DFT results

crystal & symmetry & system & functional & remark & result & lab value \\
\hline
ordered Cd0.75Zn0.25Se & P-43m, no. 215 & - & GW (G0W0 from HSE06) & - & computed smallest valence-to-conduction band gap at the same k-point 1.970 eV & - \\
SbInF6 & R-3, no. 148 & -2.25% biaxial strain in the (0001) plane & HSE & doubtful: it relaxed to a cell whose proportions differ from the given one's by over 8% & computed smallest valence-to-conduction band gap at the same k-point 4.820 eV; direction-averaged hole mass mh (harmonic mean) 1.202 mₑ; strain energy per atom 2.249 meV/atom; average of the two in-plane principal stresses (tension taken as positive) -0.257 GPa & - \\
Cs2Rb2AgAuP2 & C2, no. 5 & +1.2% shear strain between [010] and [100] & GGA-PBEsol & - & computed smallest valence-to-conduction band gap at the same k-point 0.945 eV & - \\
InAl4PAs4 & Imm2, no. 44 & - & HSE & - & computed smallest valence-to-conduction band gap at the same k-point 2.001 eV & - \\
W4S2Te3Se3 & Pm, no. 6 & - & HISS & - & computed smallest valence-to-conduction band gap at the same k-point 1.601 eV & - \\
MoH3F3 & R3m, no. 160 & - & DD-RSH-CAM & - & computed smallest valence-to-conduction band gap at the same k-point 6.211 eV & - \\
W2MoS2Se2Te2 & P3m1, no. 156 & -1.5% biaxial strain in the (0001) plane & HSE06+D3(BJ) & - & computed smallest valence-to-conduction band gap at the same k-point 0.717 eV; median ħω of optical transitions 4.190 eV & - \\
SrCdS2O8 & R-3, no. 148 & on the lattice of SrMgS2O8 & r2SCAN+rVV10 & - & computed smallest valence-to-conduction band gap at the same k-point 5.795 eV & - \\
Al4SiC4 & P63mc & +2% uniaxial strain along [0001] & HSE & - & computed smallest valence-to-conduction band gap at the same k-point 2.698 eV; strain energy per atom 5.239 meV/atom; σ_uniaxial (tensile > 0) 7.397 GPa & unstrained Al4SiC4 (hexagonal wurtzite-type Al4SiC4, P63mc): smallest direct gap 3.2 eV (phase modulated spectroscopic ellipsometry) \\
ScZrNO2 & I212121, no. 24 & - & TM & - & computed smallest valence-to-conduction band gap at the same k-point 2.629 eV & - \\
C9H4BrN3S2 & P21/c, no. 14 & - & HSE06+D3 & - & computed smallest valence-to-conduction band gap at the same k-point 2.594 eV & - \\
Mg3MoN4 & Pmn21 & +1.5% biaxial strain in the (010) plane, other dimensions held & HSE & - & computed smallest valence-to-conduction band gap at the same k-point 4.362 eV; strain energy per atom 4.781 meV/atom; average of the two in-plane principal stresses (tension taken as positive) 4.110 GPa & - \\
BaCaAsH & P63mc, no. 186 & - & HSE & - & computed smallest valence-to-conduction band gap at the same k-point 2.426 eV & - \\
Ba3SrNb2O9 & P-3m1, no. 164 & -1.2% uniaxial strain along [11-20] & B3PW91 & - & computed smallest valence-to-conduction band gap at the same k-point 4.845 eV & - \\
Cu2MgCl4 & Aem2, no. 39 & - & HSE & - & computed smallest valence-to-conduction band gap at the same k-point 2.928 eV & - \\
alpha-N & Pa-3 & - & GW (G0W0 from HSE06) & - & computed smallest valence-to-conduction band gap at the same k-point 14.23 eV & N2 (Pa-3): optical gap 8.5 eV (film, 6 K, VUV absorption) \\